DFT results

DFT (PBEsol) gives a thin (010)-oriented layer of calcium magnesium silicide (≈9-Å-thick layer) a cell parameter a of 7.391 Å, a lattice parameter b of 8.226 Å, a mean distance to the closest neighbouring atom of 2.760 Å and a vertical distance between the top and bottom atoms of 6.748 Å.

DFT (r2SCAN) predicts that the (010) surface of Ru5Pt (space group Pmmn) (6.4 Å film) has a mean distance to the closest neighbouring atom of 2.597 Å, a geometric slab thickness excluding atomic radii of 4.319 Å and a shortest nearest-neighbor distance of 2.578 Å.

DFT (LDA) gives MgGePb₂N₄ (space group I4̄) a cell parameter a of 5.128 Å and a length of lattice vector c of 8.997 Å.

DFT (PBE) predicts that WVO₄ (100) (space group Cmmm) (13.3-Å-thick slab) has a density of states N(E) averaged over approximately E_F ± 0.2 eV of 0.386 states/eV per atom, a spin polarization around the Fermi energy of 51.63 % and a largest atomic spin magnetic moment of 1.743 μ_B.

DFT (PBEsol) predicts that a 2D form of CdH₂O₂ has an electron affinity χ of 2.06 eV.

DFT (PBEsol) gives TlMgCl3 (space group P63/mmc) a crystal density of 4.520 g/cm³, a mean distance to the closest neighbouring atom of 2.664 Å, a cell parameter a of 6.839 Å, a length of lattice vector c of 6.078 Å and an average nearest-neighbor distance around Tl (CN = 12) of 3.527 Å.

DFT (PBE) predicts that Zn₃BN₃ (space group P4/mmm) has a density of states N(E) averaged over approximately E_F ± 0.4 eV of 0.055 states/eV per atom.

DFT (PBE) predicts that a substitutional oxygen impurity at the nitrogen site (next to 4 Hf and 2 Ti) in HfTiN₂ (space group P4/mmm) (substituted fraction x = 1/16) has an energy of substitution of -1.26 eV.

DFT (PBEsol) gives In₄Ga₂As₃P₃ (space group P1) (remark: doubtful: it relaxed to a cell whose proportions differ from the given one's by over 8%) an electron effective mass m* of 0.02 m₀.

DFT (LDA) predicts that SiSn (010) (space group Imm2) (H-capped slab of thickness 6.3 Å) has a slab thickness between the outermost non-H nuclei of 4.212 Å and a minimum pair distance r_min (H atoms omitted) of 2.409 Å.

DFT (LDA) predicts that yttrium niobate (001) (space group P2/c) (8.0-Å-thick slab) has a computed electronic band gap of 3.46 eV. When bulk YNbO4 (C2/c) is measured, the band gap is 4.1 eV.

MACE-MPA-0 (machine-learned potential) predicts that ZrTi₂TaSi₈ (space group Pmm2) has a K_0 of 153 GPa.

PBE0@PBE predicts that cesium oxide (112̄0) (space group R3̄m) (6.4-Å-thick slab) has a computed electronic band gap of 2.56 eV. Experiment gives Cs2O (R-3m) a band gap of 2.0 eV (n-type).

RPBE predicts that PbCdSe₂ (space group R3̄m) has an electron effective mass m* of 0.20 m₀.

DFT (PBE) predicts that Si₂CGe (112̄0) (space group R3m) (6.8-Å-thick slab) has a γ_surf of 0.53 J/m².

SevenNet-0 (machine-learned potential) predicts that ZrTiO4 (space group Pmn21) has an average volume per atom of 19.6 Å³/atom.

PBE+D3(BJ) gives a 2D form of In₅GaSe₆ (space group Cm) (1 ML) (remark: doubtful) an ionization potential of 5.89 eV.

DFT (PBE) predicts that the (110) surface of TiS2 (space group I-42d) (9.6 Å film) (remark: doubtful: the cells may differ in a second way, such as a distortion that only some of them made, so their differences needn't come from the stated change) has a γ_surf of 0.06 J/m².

GW (G₀W₀@PBE) gives InGaN₂ (space group P3m1) a computed electronic band gap of 0.91 eV. When In0.5Ga0.5N (alloy, wurtzite, P63mc) is measured, the band gap is 1.75 eV (film, 295 K, optical absorption).

DFT (PBE) predicts that Cd substituting for Bi in NaBiF4 (space group R-3m) (1 in 4) has a net spin magnetization integrated over the cell of 0.996 μ_B and a largest atomic spin magnetic moment of 0.074 μ_B.

DFT (r2SCAN) predicts that a neutral vacancy on the tellurium sublattice (site 2 of 4) in WMo₃Te₈ (space group Pmm2) (relative to the pure elements, supercell of 24 atoms) (remark: doubtful: it includes the strain energy of another functional's geometry) has an E_f of 2.84 eV.

PBE+D4 gives a neutral vacancy on the oxygen sublattice (site 3 of 6) in InGa₃O₆ (space group Cm) (relative to the pure elements, supercell of 30 atoms) (remark: doubtful: it includes the strain energy of another functional's geometry) an E_f of 4.21 eV.

PET-OMat-S (machine-learned potential) gives NiPt (space group P6̄m2) a formation energy per atom of -0.02 eV per atom. Measurements on NiPt (P4/mmm) find a formation enthalpy of -19 kJ/mol (298 K, calorimetry).

DFT (LDA) predicts that yttrium chloride (space group C2/m) (remark: doubtful) has an electron effective mass m* of 1.37 m₀.

PET-OMAD-S+D3(BJ) (machine-learned potential) predicts that Hf₂ZrSSe₅ (space group Cm) has a formation energy per atom of -1.38 eV per atom.

rev-vdW-DF2 gives Fe₂SeTe (space group P4mm) an average volume per atom of 19.4 Å³/atom.

DFT (LDA) predicts that a thin (100)-oriented layer of Ni₂GeSi (thickness ≈ 9 Å, Sn substituted for the outermost Ge) has a density of states N(E) averaged over approximately E_F ± 0.2 eV of 0.346 states/eV per atom.

PBE+D3(BJ) gives a 2D form of BiSbTe₃ (space group R3m) (number of layers: 2) (remark: doubtful) an electron affinity χ of 4.39 eV.

DFT (PBEsol) predicts that BaTl₂ (101̄0) (space group P6₃/mmc) (18.2-Å-thick slab) has an electron work function of 3.96 eV.

DFT (PBEsol) gives a neutral vacancy on the yttrium sublattice in yttrium nitride (space group P6₃/mmc) (cell size N_atoms = 48) (remark: doubtful: the moment doesn't fit the electron count, so bands are partly filled on this k-mesh) a net spin magnetization integrated over the cell of 1.426 μ_B and a largest atomic spin magnetic moment of 0.073 μ_B.

DFT (PBE) predicts that δ-AuSn (112̄0) (4.3-Å-thick slab) has an electron work function of 3.88 eV.

DFT (PBE) predicts that NiCu₂ (001) (space group I4/mmm) (15.8-Å-thick slab) (remark: doubtful: it includes the strain energy of another functional's geometry) has a γ_surf of 1.46 J/m².